RuVTiC [P-3m1, no. 164] by MACE-MPA-0 (machine-learned potential) (remark: without LO-TO splitting) -> top zone-centre optical mode 564 cm-1
SrPb2O2Br2 [C2/m] by rVV10 -> frequency of the lowest Γ-point optical mode (negative values denote imaginary frequencies) 43.01 cm-1
MoVS4 [P-6m2] by r²SCAN+rVV10 -> frequency of the lowest Γ-point optical mode (negative values denote imaginary frequencies) 31.45 cm-1
MgSr2BN3 [P4/mmm, no. 123] by DFT (r2SCAN) -> density ρ 3.767 g cm⁻³, average distance from each atom to its closest neighbor 2.001 Å, cell parameter a 3.497 Å, c 9.095 Å, mean bond length between the Mg site and its 6 nearest neighbours 2.718 Å
MoSnS3Se [C2/m] by PET-OMAD-S (machine-learned potential) -> volume per atom 22 Å^3/atom
Au4Se4Br3Cl [P1, no. 1] by r²SCAN+D3(BJ) -> volume per atom 27 Å^3/atom
Sc2SiGeO7 [Cm, no. 8] by MACE-MPA-0 (machine-learned potential) -> volume per atom 12 Å^3/atom
CuNaS [P4/nmm, no. 129] by r²SCAN+D3(BJ) (remark: doubtful: it includes the strain energy of another functional's geometry) -> formation energy from the elements -0.8 eV/atom
rock-salt YN [Fm-3m], -3% uniaxial strain along [001] by TM -> volume per atom 14 Å^3/atom; vs measured: unstrained YN (Fm-3m): volume = 14.50 Å³/atom (diffraction)
BaSrAuGa [R3m], on the lattice of BaSrIrGa by DFT (r2SCAN) -> 300 K lattice-scattering resistivity in the basal plane 93.20 uOhm cm, c-axis resistivity due to electron-phonon scattering at 300 K 417.6 uOhm cm, electron-phonon interaction constant lambda 0.543, electron MFP at 300 K 2.542 nm
Cu3Au-type Ir3Nb, (001) biaxial strain, ε = +2.25% by SCAN -> density of states within about 0.2 eV of the Fermi energy 0.355 states/eV per atom, avg. Fermi velocity v_F 6.377 10⁵ m/s, ΔE vs. the undeformed cell 28.66 meV/atom, half-trace of the in-plane stress tensor (compression negative) 13.76 GPa
L10 IrNb, (110) biaxial strain, ε = -0.8% by hybrid DFT (HSE06) -> density of states within about 0.2 eV of the Fermi energy 0.658 states/eV per atom, avg. Fermi velocity v_F 7.327 10⁵ m/s, ΔE vs. the undeformed cell 2.829 meV/atom, half-trace of the in-plane stress tensor (compression negative) -3.623 GPa
KHF [C2/m, no. 12] by DFT (r2SCAN) -> ε(0) 4
HgNaSbTe4 [I-4, no. 82] by MACE-MPA-0 (machine-learned potential) (remark: doubtful: it relaxed to a cell whose proportions differ from the given one's by over 8%) -> incompressibility 10 GPa
In2ScYN4 [R3m, no. 160] by vdW-DF-cx -> reciprocal of the direction-averaged inverse hole effective mass 0.421 m₀
GaAuHf [F-43m, no. 216] by DFT (PBEsol) (remark: doubtful) -> average high-frequency dielectric constant 20.56, mean long-wavelength refractive index 4.534
ZnCoZr [Cmcm, no. 63], +0.8% uniaxial deformation along [001] by hybrid DFT (HSE06) -> volume per atom 15 Å^3/atom
MoWHfTa [P4mm, no. 99] by PET-OMat-S (machine-learned potential) (remark: without LO-TO splitting) -> top zone-centre optical mode 196 cm-1
Zr3S2Se4 [P-3m1] by r²SCAN+rVV10 -> volume per atom 25 Å^3/atom
strontium metatantalate [P4/mmm, no. 123] by r²SCANh -> theoretical E_g 3.5 eV; vs measured: SrTa2O6 (orthorhombic, Pnma): band gap = 4.4 eV
AlAu2Ca [R-3m, no. 166] by DFT-LDA -> density of states within about 0.2 eV of the Fermi energy 0.465 states/eV per atom, avg. Fermi velocity v_F 7.740 10⁵ m/s
Au2Pt3 [R-3m, no. 166] by DFT (r2SCAN) -> formation energy from the elements 0.0 eV/atom
CoNiS2 [P-4m2, no. 115], +1.5% uniaxial deformation along [100] by mBEEF -> density of states within about 0.4 eV of the Fermi energy 0.685 states/eV per atom, spin polarization around the Fermi energy 7.57 %, largest local magnetic moment (spin contribution) 1.962 μB
palladium ditelluride [P-3m1, no. 164] by rev-vdW-DF2 -> volume per atom 26 Å^3/atom; vs measured: volume = 23.90 Å³/atom (113 K, diffraction)